Task: estimate the r2SCAN result for Pca2_1 HfO₂:(Al,Sc) with 6.25% Al and 6.25% Sc on the cation sublattice and 3.12% charge-compensating V_O on the O sublattice (stress-free, one quasi-random Hf28Al2Sc2O62 cell) (remark: not checked against measurements).
Answer: a-axis lattice constant 5.208 angstrom, unit-cell parameter b 5.031 angstrom and c-axis lattice parameter 5.054 angstrom

Q: What does LDA give for zinc blende AlN with Ga on 16.7% of the cation sites (stress-free, one quasi-random Al40Ga8N48 cell)?
A: The a-axis lattice constant is 4.361 angstrom.

Q: What does r2SCAN give for planar-constrained hexagonal h-AlN with 12.5% of the cations replaced by Ca and 12.5% by Si (stress-free, one quasi-random Al36Ca6Si6N48 cell) (remark: not checked against measurements)?
A: The a-axis lattice constant is 3.361 angstrom and the c-axis lattice parameter is 4.235 angstrom.

Task: estimate the LDA result for wurtzite Al0.67Sc0.33N with Gd on 16.7% of the cation sites (stress-free, one quasi-random Al24Sc16Gd8N48 cell) (remark: not checked against measurements).
Answer: a-axis lattice constant 3.385 angstrom and c-axis lattice parameter 4.956 angstrom

Q: What does LDA give for polar orthorhombic (Pca21) HfO2 with Mg on 3.12% of the cation sites and compensating vacancies on 1.56% of the O sites ((111) film at +3% biaxial strain, one quasi-random Hf31MgO63 cell) (remark: not checked against measurements)?
A: The a-axis lattice constant is 5.236 angstrom, the unit-cell parameter b is 5.042 angstrom and the c-axis lattice parameter is 5.048 angstrom.

Q: What does r2SCAN give for wurtzite ZnO with Li on 4.17% of the cation sites and In on 4.17% of the cation sites (stress-free, one quasi-random Zn44Li2In2O48 cell) (remark: not checked against measurements)?
A: The a-axis lattice constant is 3.247 angstrom and the c-axis lattice parameter is 5.213 angstrom.

Q: What does LDA give for a (001) superlattice of rutile TiO2 and SnO2 (3 and 3 cation planes in turn, stress-free, space group Amm2, the ideal rutile cell's axes a ≤ b) (remark: not checked against measurements)?
A: The a-axis lattice constant is 4.636 angstrom, the b lattice parameter is 4.636 angstrom, the c-axis lattice constant is 3.071 angstrom, the volume per f.u. is 32.99 Å^3 and the maximum absolute deviation of the lattice angles α, β, γ from 90° is 0.2 degrees.

Q: What does PBEsol give for L12 TaRh₃?
A: The cell parameter a is 3.8467 angstrom.
When it is measured, a = 3.86 Å (L1_2).

Task: estimate the r2SCAN result for tetragonal Ru₂Al₃ in I4/mmm, tetragonal (Os2Al3-type structure).
Answer: cell parameter a 3.076 angstrom and c-axis lattice parameter 14.265 angstrom

Task: estimate the LDA result for polar orthorhombic (Pca21) Hf₀.₅Zr₀.₅O₂ with Zn on 3.12% of the cation sites and compensating vacancies on 1.56% of the O sites ((001) film at +2% biaxial strain, one quasi-random Zr16Hf15ZnO63 cell) (remark: not checked against measurements).
Answer: a-axis lattice constant 5.294 angstrom, unit-cell parameter b 5.095 angstrom and c-axis lattice parameter 4.963 angstrom

Q: What does r2SCAN give for GaN in P63mc (wurtzite structure, under a constant hydrostatic pressure of 8 GPa)?
A: The cell parameter a is 3.147 angstrom and the c-axis lattice parameter is 5.127 angstrom.

Q: What does PBEsol give for Cu2As in P4/nmm?
A: The cell parameter a is 3.7494 angstrom and the c-axis lattice parameter is 5.8411 angstrom.
In the lab, Cu2As (P4/nmm) shows a = 3.788, c = 5.942 Å.

Task: estimate the r2SCAN result for CsCl-type CaTl.
Answer: cell parameter a 3.857 angstrom
When CaTl (Pm-3m) is measured, a = 3.855 Å (CsCl type).

Task: estimate the r2SCAN result for Pca2_1 ZrO₂:(Al,Ga) with 6.25% Al and 6.25% Ga on the cation sublattice and 3.12% charge-compensating V_O on the O sublattice (stress-free, one quasi-random Zr28Al2Ga2O62 cell) (remark: not checked against measurements; the polar phase is strongly distorted).
Answer: a-axis lattice constant 5.282 angstrom, unit-cell parameter b 5.045 angstrom and c-axis lattice parameter 5.081 angstrom

Task: estimate the LDA result for anatase TiO₂:Sn (1 Sn_Ti per 8 f.u.) ((101) film at +2% biaxial strain, space group Cm, the ideal anatase cell's axes) (remark: not checked against measurements).
Answer: a-axis lattice constant 3.714 angstrom, b lattice parameter 3.833 angstrom, c-axis lattice constant 9.799 angstrom, volume per f.u. 34.86 Å^3 and maximum absolute deviation of the lattice angles α, β, γ from 90° 1.7 degrees

Q: What does r²SCAN+rVV10 give for the 180° DW on (101̄0) in wurtzite-type Al₀.₅₇₄Mg₀.₂₁₃Hf₀.₂₁₃N (the zigzag inversion boundary IDB*, one random arrangement of 216 sites)?
A: The a-axis length of the single-domain crystal is 3.280 angstrom and the unit-cell parameter c in the single-domain state is 5.021 angstrom.